DFT results

With MS1, we obtain for a hexagonal Zr<sub>4</sub>RuAlC<sub>2</sub>(11-20) slab [No. 187] (8.1 Å slab) a calculated band-gap energy of 0.00 eV.
Calculations on the (110) surface of CoPt4Zn [P4/mmm] (7.7 Å film) with r²SCAN yield a calculated band-gap energy of 0.00 eV.
With PBEsol, we obtain for tetragonal TiTa<sub>2</sub> [No. 139] a calculated band-gap energy of 0.00 eV.
With HSE06, we obtain for tetragonal V<sub>4</sub>WRu [No. 123] a calculated band-gap energy of 0.00 eV.
With PBEsol, we obtain for tetragonal Ti<sub>4</sub>Fe<sub>3</sub>Ir [No. 123] a calculated band-gap energy of 0.00 eV.
With HISS, we obtain for cubic BaAgSn [No. 198] a calculated band-gap energy of 0.00 eV.
Calculations on rhombohedral La<sub>2</sub>PtAl<sub>6</sub>Si<sub>4</sub> [No. 166] with HSE06 yield a calculated band-gap energy of 0.00 eV.
Calculations on the (100) surface of CaMgCu [P4/nmm] (16.9 Å film) with HSE06 yield a calculated band-gap energy of 0.00 eV.
Calculations on a hexagonal Ca<sub>2</sub>Mg<sub>3</sub>Ir(10-10) slab [No. 194] (10.2 Å slab) with r²SCAN yield a calculated band-gap energy of 0.00 eV.
Calculations on the (100) surface of AlSiP3 [Pnma] (11.7 Å film) with HSEsol (remark: doubtful: the cells may differ in a second way, such as a distortion that only some of them made, so their differences needn't come from the stated change) yield a calculated band-gap energy of 0.65 eV.
Calculations on a (110) film of Pb3S2I2 (about 12 Å thick (on the ordered crystal's own axes)) with r²SCAN yield a calculated band-gap energy of 1.98 eV.
With LDA, we obtain for BaCu2Sb2 [P4/nmm] a calculated band-gap energy of 0.00 eV.
With HSE06, we obtain for monoclinic Rb<sub>2</sub>In<sub>2</sub>As<sub>2</sub>O [No. 12] a calculated band-gap energy of 1.55 eV.
With HISS, we obtain for an orthorhombic Ir<sub>2</sub>Rh(001) slab [No. 71] (8.1 Å slab) a calculated band-gap energy of 0.00 eV.
Calculations on the (10-10) surface of IrPt2 [P-3m1] (21.5 Å film) with vdW-DF-cx yield a calculated band-gap energy of 0.00 eV.
Calculations on a thortveitite-type Sc<sub>2</sub>Ge<sub>2</sub>O<sub>7</sub>(110) slab [No. 12] (10.3 Å slab) with HSE06 yield a calculated band-gap energy of 5.92 eV.
With HISS, we obtain for a monoclinic KGaSe<sub>2</sub>(001) slab [No. 15] (16.1 Å slab) a calculated band-gap energy of 3.81 eV.
With HISS, we obtain for an orthorhombic Mg<sub>2</sub>SiO<sub>4</sub>(001) slab [No. 70] (5.4 Å slab) a calculated band-gap energy of 5.88 eV. In the lab, bulk Mg2SiO4 (forsterite, Pnma) shows a band gap of 7.8 eV.
With LDA, we obtain for Cr3W3Os2S8 [P1] a calculated band-gap energy of 0.00 eV.
Calculations on VPt3 [P63/mmc] with HSE06 yield a calculated band-gap energy of 0.00 eV.
Calculations on a tetragonal Li<sub>2</sub>O(001) slab [No. 136] (9.2 Å slab) with HISS yield a calculated band-gap energy of 5.11 eV. Experimentally, bulk Li2O (Fm-3m) has an optical gap of 6.6 eV (optical absorption).
With r²SCAN, we obtain for a tetragonal VMo<sub>4</sub>Ir<sub>5</sub>(101) slab [No. 123] (10.8 Å slab) a calculated band-gap energy of 0.00 eV.
With HSE06@PBE, we obtain for a two-dimensional crystal of rhombohedral Ga<sub>2</sub>SeS [No. 160] (thickness of 3 layers) a calculated band-gap energy of 2.23 eV.
Calculations on a triclinic TaNb<sub>3</sub>Mo(010) slab [No. 2] (10.3 Å slab) with HISS+SOC yield a calculated band-gap energy of 0.00 eV.